DFT results

Q: What does CHGNet 0.3.0 (machine-learned potential) give for MnTe [P63/mmc, No. 194] (-0.5% biaxial strain parallel to (0001))?
A: The volume is 22.6 Å³ per atom.
When unstrained MnTe (Fm-3m) is measured, the volume is 26.73 Å³/atom (diffraction).